Formula & Symmetry & Case & Method & Remark & Result & experiment \\
\hline
monoclinic Bi$_2$InSbTeSe$_5$ & Cm & - & PBE+D3(BJ) & - & atomic volume 28.2 Å³/atom & - \\
zinc telluride (ZnTe) & - & (1 1 0) face, 10.9 Å thick film & rSCAN & - & calculated E$_g$ 2.05 eV & bulk ZnTe (F-43m): band gap = 2.39 eV (2 K) \\
HfSSe & P3m1 & neutral Se-on-S antisite, under +1.5% of biaxial strain in the (0001) plane, 27-atom cell & PBE+D3(BJ) & - & mean radial shift ⟨Δr⟩ of the defect's first neighbours (negative if inward) 0.026 Å; maximum host-atom displacement 0.026 Å & - \\
tetragonal Mg$_3$MnTe$_4$ & P$\bar{4}$m2 & - & LDA & - & largest atomic spin magnetic moment 3.824 μ_B & - \\
HfTaNbC3 & I4mm & - & PET-OMat-S (machine-learned potential) & - & ΔH$_f$ -0.74 eV atom⁻¹ & - \\
H4NF & P63mc & S substituting for N, 1 in 6 & WC & doubtful & substitution energy 6.07 eV & - \\
cubic Au$_3$Cd (1 1 1) & Pm$\bar{3}$m & 4.9 Å thick film & PBE & doubtful & D(E) averaged from about 0.2 eV below to about 0.2 eV above E$_F$ 0.535 states/eV per atom & - \\
monoclinic HZO (HfZrO$_4$) & Pc & neutral zirconium self-interstitial, 24-atom supercell & PBE & - & maximum host-atom displacement 0.346 Å & - \\